In experiments on CuZn (Pm-3m), the volume is 12.77 Å³/atom (diffraction). SevenNet-l3i5 (machine-learned potential) gives beta-brass (CuZn) in Pm-3m a volume of 13.0 Å³ per atom.

PBE+D3(BJ) predicts that NbMoSe4 in P-6m2 has a volume of 20.4 Å³ per atom.

DFT (LDA) predicts that 1T-HfS2 in P-3m1 has a volume of 20.6 Å³ per atom.

SevenNet-l3i5 (machine-learned potential) predicts that PtCo2Si6 in Immm has a volume of 13.7 Å³ per atom.

When LuHg (Pm-3m) is measured, the volume is 23.46 Å³/atom (diffraction). PBE+D3(BJ) gives CsCl-type LuHg in Pm-3m a volume of 23.5 Å³ per atom.

In experiments on unstrained NaSn2As2 (R-3m), the volume is 25.55 Å³/atom (diffraction). BLYP predicts that NaSn2As2 in R-3m (+1% biaxial strain in the (0001) plane) has a volume of 29.8 Å³ per atom.

DFT-r2SCAN predicts that Pb3Hg3S2Se4 in P4mm has a volume of 25.9 Å³ per atom.

As measured, HfGeO4 (I41/a) at ambient pressure has a volume of 10.34 Å³/atom (diffraction). SevenNet-l3i5 (machine-learned potential) predicts that hafnium germanate in P-4m2 (at 3 GPa) has a volume of 10.6 Å³ per atom.

LDA+U gives barium iron niobate in P4/mmm (-3% biaxial strain in the (001) plane) (remark: not the ground state; doubtful) a volume of 12.6 Å³ per atom.

DFT-PBE gives Zn2SbBr in R-3m a volume of 24.3 Å³ per atom.

Measurements on unstrained Cu12As4S13 (I-43m) find a volume of 18.24 Å³/atom (diffraction). PET-OMAD-S (machine-learned potential) gives Cu12As4S13 in I-43m (+2% biaxial strain in the (001) plane) a volume of 17.8 Å³ per atom.

RPBE gives B2 ScAl in Pm-3m a volume of 19.7 Å³ per atom.

DFT-PBE gives Li2TaSbO6 in R-3 a volume of 10.8 Å³ per atom.

Experiment gives unstrained TiO2 (P42/mnm) a volume of 10.39 Å³/atom (300 K, diffraction). Buckingham (force field) gives TiO2(B) in C2/m (+1.2% uniaxial strain along [001]) a volume of 12.0 Å³ per atom.

DFT-PBE gives Ga5AlN6 in Cm (+1.5% biaxial strain in the (001) plane) a volume of 11.8 Å³ per atom.

Experimentally, SnO2 (P42/mnm) has a volume of 11.91 Å³/atom (diffraction). DFT-PBE gives tin dioxide in P4_2/nmc a volume of 11.9 Å³ per atom.